HSE12 gives SrCaP4 (C2) (at 3 GPa) a computed band gap of 0.00 eV.
PBEsol gives HfTiP (No. 189) (ε = +1% along [112̄0], all other strain components zero) a computed band gap of 0.00 eV.
HSE06 predicts that Ti₂Pd₂SiGe (No. 11) (at p = 8 GPa) has a computed band gap of 0.00 eV.
r²SCAN+rVV10 predicts that Ca₂ReO₄ (No. 139) has a computed band gap of 0.00 eV.
evGW0@PBEsol gives BaPb₂Te₃ (No. 164) (+0.5% (0001) biaxial strain) a computed band gap of 1.74 eV.
HSE06 predicts that In₃AlGa₂P₃Sb₃ (No. 157) has a computed band gap of 0.62 eV.
HSE06 predicts that PtPdRu6Si4 (Pm) has a computed band gap of 0.00 eV.
HSE06+D3(BJ) predicts that C6Al2Cl10N2S4 (P-1) (at 1 GPa) has a computed band gap of 1.49 eV.
DD-RSH-CAM gives Al₂PAs (No. 1) a computed band gap of 2.10 eV.
r²SCAN+rVV10 gives wurtzite cadmium(II) telluride a computed band gap of 1.20 eV. Measurements on CdTe (P63mc) find a band gap of 1.47 eV (film, UV-Vis absorption).
LDA predicts that Pd₆AuCu₂Sn₃ (No. 47) (-0.75% (010) biaxial strain) has a computed band gap of 0.00 eV.
HSE06 predicts that BaSrGeAs2 (P21) (-0.75% biaxial strain in the (001) plane) has a computed band gap of 1.00 eV.
r²SCAN0 predicts that Al₅P₂As₃ (No. 44) has a computed band gap of 2.89 eV.
HSE06 gives GeSe₂ (germanium(IV) selenide) (No. 122) (at p = 2 GPa) a computed band gap of 2.28 eV. As measured, GeSe2 (amorphous) at ambient pressure has an optical gap of 2.18 eV (298 K, Tauc gap).
HSE06 predicts that MgZn₂Hg₂Te₅ (No. 8) has a computed band gap of 1.31 eV.
LDA+U+SOC gives LuSI (R-3m) a computed band gap of 1.98 eV.
r²SCAN-L predicts that Au7Cu (Cmmm) has a computed band gap of 0.00 eV.
r²SCAN+D3(BJ) gives Y₂H₂BrI₃ (No. 164) (P3̄m1 ordered phase, 20% dissimilar pairs) a computed band gap of 3.27 eV.
r2SCAN predicts that As₄Te₃ (No. 166) has a computed band gap of 0.00 eV.
HSE06 predicts that Li3RhH6 (C2/m) has a computed band gap of 4.15 eV.
HSE12s predicts that Be₂Ge₂P₃Bi (No. 5) has a computed band gap of 0.77 eV.
HSE06 predicts that Si₂CN₄ (No. 41) (-0.5% [010] uniaxial strain) has a computed band gap of 5.77 eV.
PBEsol predicts that CdHg₄Se₃STe (No. 20) (-1% (010) biaxial strain) has a computed band gap of 0.00 eV.
HSE06 gives CuAuInAlTe₄ (No. 82) (+1.6% (110) biaxial strain) a computed band gap of 0.65 eV.